crystal; space group; system; theory; volume per atom [A^3/atom]; observed
pyrite-type tin dioxide; -; under uniaxial strain of +0.5% in the [111] direction; PET-MAD-S 1.6 (machine-learned potential); 11.1; unstrained SnO2 (P42/mnm): volume = 11.91 Å³/atom (diffraction)
Pt10PbGe; P-1; -; HSE12; 15.8; -
Zr2NbSb; Ama2; -; SevenNet-0 (machine-learned potential); 21.1; -
BaInGa3; I-4m2; (001) in-plane biaxial strain of +2%; HSE06; 25.1; -
K2CdSiSe4; I-42m; -; SCAN; 27.0; -
CBrN; Pmmn; pressure: 8 GPa; rVV10; 15.9; -
PdAuAgIn; I-4m2; -; HISS; 17.4; -
Ca2Ga3; Immm; -; PBEsol; 22.5; -
TiNbGe; Pmmn; -; PBEsol; 16.6; -
B11 TiAg; -; -; r²SCAN; 17.1; TiAg (P4/mmm): volume = 17.17 Å³/atom (diffraction)
ordered LaAuSb0.5P0.5; P3m1; -; r²SCAN; 25.0; -
Ca6SeS4; C2/m; -; r²SCAN; 25.6; -
VNi2Si2; P4/mbm; -; PBEsol; 11.4; -
Ca2Pt2Cd; Immm; -; PET-MAD-S 1.6 (machine-learned potential); 22.4; -
Sc4SiSe3; I4/mmm; under uniaxial strain of +1% in the [100] direction; HSE06; 20.4; -
ordered PbS0.6Se0.4; R-3m; under uniaxial strain of -1.5% in the [0001] direction; HSE06; 27.5; -
Sc2HfAlC; P4/mmm; -; PET-OMat-S (machine-learned potential); 18.0; -
BaMgAlSn2; I-4m2; -; LDA; 27.0; -
LiCo2Ge; I4/mmm; -; PET-OMat-S (machine-learned potential); 11.0; LiCo2Ge (Fm-3m): volume = 11.41 Å³/atom (diffraction)
TiN (titanium nitride); Cm; -; PBEsol; 10.3; TiN (Fm-3m): volume = 9.51 Å³/atom (diffraction)
In3Al4Sb7; R3m; -; PET-OMat-S (machine-learned potential); 32.8; -
ordered BeCdS0.5Te1.5; Pmm2; -; PET-MAD-S 1.6 (machine-learned potential); 26.0; -
KInCl3; R3; -; PBEsol; 30.8; -
ordered ZrS0.5Se0.5Te; P3m1; pressure: 1.5 GPa; r2SCAN+D3(BJ); 26.3; -